Simulation summary

MgSn₂O₃ in C2/m, nanosheet, 2-layer slab by PBE+D3 -> electron affinity (EA) 2.87 eV
hcp Ni (0001) surface, d_slab = 18.1 Å by PBEsol -> WF 5.24 eV [expt.: Ni (Fm-3m): work function = 4.96 eV (average value)]
Cd₅ZnS₅Se in P2, point defect Sb(S) (site 2 of 3), site fraction 1/10 by r2SCAN (remark: doubtful) -> net spin magnetic moment per cell 0.333 μ_B, largest atomic spin magnetic moment 0.085 μ_B
ordered In₀.₅Ga₀.₅Te in P6̄m2 by HSE06@PBE -> calculated band gap 0.75 eV
CaNiZnP2 in I-4m2, Fe substituting for Ni, 1 in 5 by r2SCAN (remark: doubtful: it includes the strain energy of another functional's geometry) -> substitutional energy 0.48 eV
zinc-blende CdSe in F-43m, (110) surface, 12.9 Å film by PBE -> IP 5.73 eV [expt.: CdSe (wurtzite, P63mc): ionisation energy = 6.62 eV ((110) face, photothreshold)]
A15 Nb₃Al, point defect Ta(Nb), site fraction 1/24 by PBEsol -> unit-cell parameter a 5.141 Å, average distance from the impurity site to the 14 nearest atoms 2.979 Å, relative change in volume per atom 0.054 %
ordered Ge₀.₇₅Si₀.₂₅ in Imm2 by PBEsol -> unit-cell parameter a 3.964 Å, lattice constant b 13.06 Å, lattice constant c 6.847 Å
YScAl₂N₄ in Pmmm by r2SCAN -> mean interatomic distance between aluminum and its 6 nearest neighbouring atoms 2.227 Å
LaBiPb₂ in P4/mmm by r2SCAN -> maximum zone-centre vibrational frequency of the computational cell 111.1 cm-1
B₆C₃SeS₂, nanosheet by PW91 (remark: doubtful) -> electron affinity (EA) 3.58 eV
ordered Mg₀.₂₅Zn₀.₇₅O in P4̄3m by HSE06@PBE -> calculated band gap 3.00 eV [expt.: Mg0.25Zn0.75O (alloy, P63mc): band gap = 3.83 eV (film, optical absorption)]
SrGaAl, (112̄0)-oriented film, approx. thickness 11 Å, Sn instead of the outermost Al by PBEsol -> calculated band gap 0.00 eV
TiMoC₂ (101̄0) surface in R3̄m, d_slab = 4.4 Å by PBE -> γ_surf 3.33 J/m²
CdHgTe2 in P3m1, neutral Cd-on-Te antisite (next to 1 Cd and 3 Hg), 36-atom cell, from the pure elements by PBE (remark: doubtful: it includes the strain energy of another functional's geometry) -> formation energy 1.83 eV
HfSnSe₄ in P2/m, nanosheet, 2-layer slab by LDA -> DOS within ~0.2 eV of EF 0.252 states/eV per atom
HfTaN₂ (112̄0) surface in P6̄m2, d_slab = 4.5 Å by PBE (remark: doubtful: it includes the strain energy of another functional's geometry) -> γ_surf 2.45 J/m²
hexagonal Na3Bi in P63/mmc by HSEsol -> calculated minimum vertical band gap 0.223 eV [expt.: Na3Bi (P63/mmc): band gap = 0.3 eV (film, 2 layers, 5 K, scanning tunnelling spectroscopy)]
MgGeN₂ (112̄0) surface in P3m1, d_slab = 9.6 Å by HSE06@PBE -> calculated band gap 1.99 eV [expt.: MgGeN2 (Pna21): band gap = 4.28 eV (film, optical transmittance)]
AlVC₂ (112̄0) surface in R3m, d_slab = 8.1 Å by PET-MAD-S 1.6+D3(BJ) (machine-learned potential) -> γ_surf 2.31 J/m²
ScInO₃ in P3̄m1 by MACE-MPA-0 (machine-learned potential) -> atomic volume 12.1 Å^3/atom
2H-WS2 in P63/mmc, sheet, 2 layers by PBE -> electron affinity (EA) 3.89 eV [expt.: WS2 (R3m): electron affinity = 3.62 eV (film, 1 layer, inverse photoemission with UPS)]
alpha-quartz GeO2 in P3221 by rigid-ion Morse (force field) -> atomic volume 16.6 Å^3/atom [expt.: volume = 13.54 Å³/atom (298 K, diffraction)]
BiSb₃Te₆, nanosheet by HSEsol -> calculated widest band gap in the vicinity of the Fermi level 1.035 eV, calculated E_LUMO − E_HOMO 1.035 eV